First-principles data

Within r2SCAN, HfZr₂Pd₄Ge₂Si₂ (space group Immm) is found to have a density of states within about 0.4 eV of the Fermi level of 0.322 states/eV per atom, a shear modulus (Hill average) of 82.95 GPa, a Young's modulus (Hill average) of 213.8 GPa, a Poisson's ratio (Hill average) of 0.289, a longitudinal speed of sound in a polycrystal of 5.551 km/s and a transverse speed of sound in a polycrystal of 3.025 km/s.
Within optB88-vdW, Ni₄Au₂CuAgPb₈ (space group C2/m) is found to have a density of states within about 0.4 eV of the Fermi level of 0.550 states/eV per atom.
the Ta-Hf-Ru compound Ta₆HfRu (space group Fmmm) was studied in PBEsol, where its density of states within about 0.4 eV of the Fermi level equals 1.002 states/eV per atom.
Within r2SCAN+rVV10, Cr₃MnSe₈ (chromium manganese selenide) (space group R-3m) is found to have a density of states within about 0.4 eV of the Fermi level of 0.440 states/eV per atom, a spin polarisation near the Fermi level of 52.06 % and a largest spin moment on one atom of 3.329 μB.
Sc8AsP3Te4 (space group R-3m) (on the lattice of Sc8AsP3Se4) was studied in r2SCAN, where its density of states within about 0.4 eV of the Fermi level equals 0.375 states/eV per atom.
Within vdW-DF2, MgLaYAl (space group P42/mmc) is found to have a density of states within about 0.4 eV of the Fermi level of 0.862 states/eV per atom and an energy relative to the F-43m order of 13.98 meV/atom.
Within BLYP, CaLa₃Pt₂Si₂ (calcium lanthanum platinum silicide) (space group P1) is found to have a density of states within about 0.4 eV of the Fermi level of 0.777 states/eV per atom.
Zr₃CN₂ (space group P-3m1) was studied in WC, where its density of states within about 0.4 eV of the Fermi level equals 0.295 states/eV per atom.
Within r2SCAN, Sc₃Sb₂Te (space group C2/m) (C2/m-type ordering) is found to have a density of states within about 0.4 eV of the Fermi level of 0.444 states/eV per atom and an energy relative to the Immm order of -0.089 meV/atom.
Within LDA, Ca₂CrP₃ (calcium chromium phosphide) (space group P-1) ((001) biaxial strain, ε_∥ = -3%, ε_⊥ = 0) is found to have a density of states within about 0.4 eV of the Fermi level of 0.441 states/eV per atom.
Within SCAN, Ba₃Bi₂O₇ (barium bismuth oxide) (space group I4/mmm) is found to have a density of states within about 0.4 eV of the Fermi level of 0.132 states/eV per atom.
Sc₄GeTe₃ (space group Pm-3m) (ordered Immm structure with 50% unlike-atom pairs) was studied in r2SCAN, where its density of states within about 0.4 eV of the Fermi level equals 0.476 states/eV per atom and its energy relative to the Cmmm order equals 75.56 meV/atom.
Within MVS, the Pt-Ni-Cu compound PtNi₃Cu₂ (space group P-3m1) is found to have a density of states within about 0.4 eV of the Fermi level of 1.021 states/eV per atom, a spin polarisation near the Fermi level of -70.27 % and a largest spin moment on one atom of 0.736 μB.
Within BLYP, Y3As4 (space group I-43d) is found to have a density of states within about 0.4 eV of the Fermi level of 0.636 states/eV per atom.
Within r2SCAN, Ir6Cu3AlIn2 (space group C2/m) is found to have a density of states within about 0.4 eV of the Fermi level of 0.924 states/eV per atom, a shear modulus (Hill average) of 63.56 GPa, a Young's modulus (Hill average) of 173.8 GPa, a Poisson's ratio (Hill average) of 0.367, a longitudinal speed of sound in a polycrystal of 4.440 km/s and a transverse speed of sound in a polycrystal of 2.034 km/s.
Within rev-vdW-DF2, Ti4SnS6Se4 (space group P3m1) (at 0.5 GPa) is found to have a density of states within about 0.4 eV of the Fermi level of 0.316 states/eV per atom.
Within r2SCAN+D4, In₄Al₂N₃As₃ (space group P3m1) (at a pressure of 6 GPa) is found to have a density of states within about 0.4 eV of the Fermi level of 0.100 states/eV per atom.
Within OFR2, NbMoC₂ (niobium molybdenum carbide) (space group P-6m2) is found to have a density of states within about 0.4 eV of the Fermi level of 0.529 states/eV per atom.
Hf₄GaO₈ (hafnium gallium oxide) (space group F-43m) ((001) biaxial strain, ε_∥ = -1.5%, ε_⊥ = 0) was studied in HSE06, where its density of states within about 0.4 eV of the Fermi level equals 0.195 states/eV per atom, its energy relative to the unstrained cell equals 5.492 meV/atom and its mean in-plane stress, positive in tension equals -3.979 GPa.
Within HSE06, perovskite lutetium nickelate (space group Pnma) ([010]–[100] shear strain: +2.25%) is found to have a density of states within about 0.4 eV of the Fermi level of 0.083 states/eV per atom, a spin polarisation near the Fermi level of 100 % and a largest spin moment on one atom of 1.133 μB. Experiment gives LuNiO3 (Pnma) an ordered moment of 1.4 μB (for Ni, the larger of two Ni sites' moments, at 2 K, by neutron diffraction, on a powder).
Within LDA, Sr6AlGaO2 (space group P4/mmm) (P4/mmm order with 33% unlike pairs) is found to have a density of states within about 0.4 eV of the Fermi level of 0.712 states/eV per atom.
Within r2SCAN, Ti4Mn3Fe (space group P4/mmm) is found to have a density of states within about 0.4 eV of the Fermi level of 1.072 states/eV per atom.
Within PBEsol, ordered NbSe₀.₅S₀.₅ (space group Cm) (-1% isotropic strain within the (001) plane) is found to have a density of states within about 0.4 eV of the Fermi level of 0.621 states/eV per atom, an energy relative to the unstrained cell of 3.735 meV/atom and a mean in-plane stress, positive in tension of -3.413 GPa.
Within optPBE-vdW, Y₂V₂O₇ (yttrium vanadium oxide) (space group Fd-3m) (at a pressure of 6 GPa) (remark: doubtful) is found to have a density of states within about 0.4 eV of the Fermi level of 0.475 states/eV per atom.